Computed values

HSE run on barium magnesium tetrafluoride (BaMgF4) (Cmcm) finished: cell volume per atom = 15 A^3/atom; vs experiment: BaMgF4 (Cmc21): volume = 14.47 Å³/atom (150 K, diffraction)
SCAN+rVV10 run on AuTePSe (R3m) finished: cell volume per atom = 26 A^3/atom
r2SCAN+D3(BJ)-ATM run on C22H17N (C2) finished: cell volume per atom = 9 A^3/atom; vs experiment: volume = 9.67 Å³/atom (133 K, diffraction)
r²SCAN run on Pb2Te2Se (Cmcm) (remark: doubtful: it relaxed to a cell whose proportions differ from the given one's by over 8%) finished: cell volume per atom = 33 A^3/atom
r²SCAN run on Nb4Mo3Ru2 (P-3m1) finished: cell volume per atom = 16 A^3/atom
DFT-LDA run on half-Heusler TiNiGe (F-43m) finished: cell volume per atom = 14 A^3/atom
SevenNet-0 (machine-learned potential) run on SrAu2GeS2Se2 (P21212), P21212 chemical order, 46% hetero-pairs (remark: doubtful: it relaxed to a cell whose proportions differ from the given one's by over 8%) finished: cell volume per atom = 30 A^3/atom
EAM (force field) run on Au3Mg (I4/mmm), under uniaxial strain of -1% in the [001] direction finished: cell volume per atom = 18 A^3/atom; vs experiment: unstrained Au3Mg (Cmcm): volume = 16.92 Å³/atom (diffraction)
GGA-PBEsol run on Y6Al2CN (P4/mmm) finished: cell volume per atom = 22 A^3/atom
GGA-PBEsol run on Pb3GeSi10 (R3m) finished: cell volume per atom = 24 A^3/atom
PET-OMat-S (machine-learned potential) run on BaZrV2O8 (P-3m1) finished: cell volume per atom = 17 A^3/atom
GGA-PBEsol run on Pt7Pd (Fm-3m), 3 GPa finished: cell volume per atom = 15 A^3/atom
rev-vdW-DF2 run on NbMoS2Se2 (R3m), 3 GPa finished: cell volume per atom = 19 A^3/atom
r²SCAN run on Al2TaC2 (Imm2) finished: cell volume per atom = 12 A^3/atom
MACE-MPA-0 (machine-learned potential) run on Pd3Ga (P63/mmc) finished: cell volume per atom = 15 A^3/atom
HSE run on Ga2Al2PSb3 (P1), P1 chemical order, 42% hetero-pairs finished: cell volume per atom = 27 A^3/atom